LDA gives MgScS2 (R-3m, No. 166) an average volume per atom of 17.0 Å³ per atom. optPBE-vdW gives BeCdSeTe (Pmm2, No. 25) an average volume per atom of 26.2 Å³ per atom. r2SCAN gives SrMg3S4 (P4/mmm, No. 123) an average volume per atom of 20.5 Å³ per atom. HSE06 gives Y3GaSe2 (Immm, No. 71) (-1% biaxial strain in the (001) plane) an average volume per atom of 24.2 Å³ per atom. PET-OMAD-S+D3(BJ) (machine-learned potential) predicts that As4S3O (P1, No. 1) has an average volume per atom of 19.3 Å³ per atom. HSE06 predicts that MgCdInBi (Pmmm, No. 47) (-1.6% uniaxial strain along [001]) has an average volume per atom of 25.5 Å³ per atom. SevenNet-l3i5 (machine-learned potential) predicts that Pd2Ni (I4/mmm) (remark: doubtful: it relaxed to a cell whose proportions differ from the given one's by over 8%) has an average volume per atom of 13.9 Å³ per atom. PBEsol+D3 predicts that KClF (I4/mmm, No. 139) has an average volume per atom of 21.2 Å³ per atom. mBEEF predicts that Y3PdMg2 (P4/mmm, No. 123) has an average volume per atom of 25.3 Å³ per atom. HSE12 predicts that Ca3Ag2Zn (P2/m, No. 10) has an average volume per atom of 26.2 Å³ per atom. HSE06 gives SrMg6Ga2 (P4/mmm) an average volume per atom of 23.8 Å³ per atom. PBEsol gives IrIn6 (P4/mmm) (+3% biaxial strain in the (110) plane) an average volume per atom of 24.1 Å³ per atom. LDA predicts that CsNaK2I4 (P2/m, No. 10) has an average volume per atom of 40.9 Å³ per atom. GFN1-xTB (tight binding) gives Nb11Os (Immm, No. 71) an average volume per atom of 18.3 Å³ per atom. Experimentally, K2ZrF6 (Cmcm) has a volume of 14.46 Å³/atom (diffraction). r2SCAN+D3(BJ)-ATM gives K2ZrF6 (potassium zirconium fluoride) (P-31m, No. 162) an average volume per atom of 17.9 Å³ per atom. r2SCAN gives Li2InGaTe4 (I-4, No. 82) an average volume per atom of 31.7 Å³ per atom. SCAN+rVV10 predicts that ZrW2S5Se (Cm) (at 4.5 GPa) has an average volume per atom of 18.6 Å³ per atom. LDA predicts that Au2Sn (P4/nmm, No. 129) has an average volume per atom of 19.6 Å³ per atom. r2SCAN predicts that Mg3GeO (Imma, No. 74) has an average volume per atom of 14.8 Å³ per atom. r2SCAN gives La4Pt2SiGe5 (Fmm2) an average volume per atom of 23.1 Å³ per atom. HSE06 predicts that CrW2CN2 (C2, No. 5) (at 5 GPa) has an average volume per atom of 9.6 Å³ per atom. r2SCAN+D3(BJ) predicts that Mg2ZrS3O (Cm) has an average volume per atom of 20.6 Å³ per atom. AM05 gives Cd3Zn2S4Se (R3m, No. 160) (-1.5% uniaxial strain along [11-20]) an average volume per atom of 23.2 Å³ per atom. PET-OMAD-S (machine-learned potential) predicts that BaMgIn3 (I4mm, No. 107) has an average volume per atom of 28.7 Å³ per atom.